- Lu-Pd-In compound LuPdIn (space group #189): PBEsol (remark: not checked against measurements) ballistic conductance per area (across the (0001) plane) 0.638 ×10¹⁵ S/m², ballistic conductance per area (across the (10-10) plane) 0.357 ×10¹⁵ S/m², ballistic conductance per area (across the (11-20) plane) 0.364 ×10¹⁵ S/m², ballistic conductance per area (across the (10-11) plane) 0.627 ×10¹⁵ S/m², ballistic conductance per area (mean over all planes) 0.502 ×10¹⁵ S/m²
- Ca-substituted perovskite SrTiO3 (4 Ca on Sr sites per 8 formula units), single SQS, (001) film under 0% biaxial strain, space group Pm, pseudocubic axes a ≤ b: PBEsol (remark: not checked against measurements; the perovskite cell's tilts and polarity may come from its cation order; for one orientation of the dopants; the cell is polar, so this may be a frozen ferroelectric's response; omits the quantum motion that keeps real SrTiO3 non-polar; includes local shifts around the defects) ionic polarization from formal charges 26.2 μC/cm²
- adsorbate-free m-HfO2(-111), reaction Hf* + MoF6(g) → [1 Mo in Hf's place, with 2 F adsorbed]* + HfF4(g) at a top Hf atom (originally bonded to 6 O), 1.31 nm² surface cell: HSE06-D3(BJ)//r2SCAN+rVV10 (remark: not checked against measurements) reaction energy of the conversion -2.39 eV
- Cu-Hf-In compound Cu2HfIn (space group #225): r2SCAN lattice constant a 6.350 Å [lab value: a = 6.351 Å (single crystal, single-crystal X-ray diffraction)]
- amorphous In-Ga mixed oxide with a molar In-to-Ga ratio of 2:1, O atom (bonded to 3 In and 1 Ga; to 3 In without the defect; 2.58 Å from the defect) at interstitial H (charge -1; as H on metal; nearest metals In at 1.8 Å, In at 2.2 Å, Ga at 2.3 Å, In at 2.6 Å and Ga at 3.5 Å): r2SCAN (remark: such values missed their lab check; a learned potential made the glass; usually not the lowest form at this charge) quadrupole coupling C_Q of ¹⁷O 3.00 MHz, field-gradient asymmetry η 0.31
- the gas-phase dissociative ionization e⁻ + IrCp(CO)(CNMe) → Ir(CO)(CNMe) + Cp⁺ + 2 e⁻, CNMe: methyl isocyanide: B2GP-PLYP-D3(BJ)//ωB97X-D3(BJ) (remark: not checked against measurements) thermochemical threshold energy at 0 K 12.29 eV
- clean In2O3(111) surface of the bixbyite phase, reaction InCl3(PEt3)2* + 3 H* (on O) → In vacancy holding 3 H + InCl3(PEt3)2(g) at a top In atom (originally bonded to 5 O), 1.78 nm² surface cell: HSE06-D3(BJ)//r2SCAN+rVV10 (remark: not checked against measurements; a state may be metastable) desorption energy of the etch product 2.98 eV
- amorphous Al2O3 film surface with an areal OH density of 7.2/nm², reaction Mo(CO)6 → Mo(CO)5* + CO at a full inhibitor layer of ethanol (bound by EtOH + OH* → C2H5O* + H2O; 5.4 per nm²), less one molecule per cell,, 1.11 nm² supercell, gas pressure 10 Pa: transition-state theory on HSE06-D3(BJ)//r2SCAN+rVV10 (remark: not checked against measurements; an unconfirmed saddle; one patch of a glass that a learned potential made; the slab has a lower form; with estimated vibrations) log10 of the rate constant of the reaction from the adsorbed state in s⁻¹ (250 °C) -20.2
- WOCl4 + BCl3 → W(BCl2O)Cl5 addition transition state in the gas phase, singlet channel, step 2 out of 2: ωB97X-D3(BJ) magnitude of the imaginary frequency 215 cm-1, total Hirshfeld charge on the first reactant's atoms 0.09 e
- wurtzite gallium nitride, Mg at an interstitial site: r2SCAN with HSE06 band edges (remark: a further charge may be stable; a lower state may be missing) highest stable charge 2 e, lowest stable charge 0.00 e
- amorphous In-Ga mixed oxide with a molar In-to-Ga ratio of 1:1, In atom (bonded to 5 O; 3.75 Å from the defect) at an O vacancy holding one H (charge +1; as H on metal; the missing O was bonded to 2 In and 1 Ga; nearest metals Ga at 1.7 Å, In at 2.1 Å, In at 2.8 Å, Ga at 3.1 Å and Ga at 3.2 Å): r2SCAN (remark: not checked against measurements; a learned potential made the glass; without the cell's charged background, about 0.2 eV higher per unit of positive charge; with the core hole its sign may differ) initial-state In 1s binding-energy shift (relative to its element's mean in the defect-free film) 0.16 eV, initial-state In 1s binding-energy shift (relative to the same atom without the defect) 0.07 eV
- F_O in low-density a-InGaZnO4 (4.75 g/cm³), O site with Ga–O = 1.83 Å and In–O = 2.10, 2.21 Å before defect formation, E_F = E_CBM, chemical potentials from ½F2 and ½O2: HSE06 (remark: a learned potential made the glass; not checked against measurements; one site in one model; includes a lasting rearrangement of the glass) formation energy (charge -1) -0.03 eV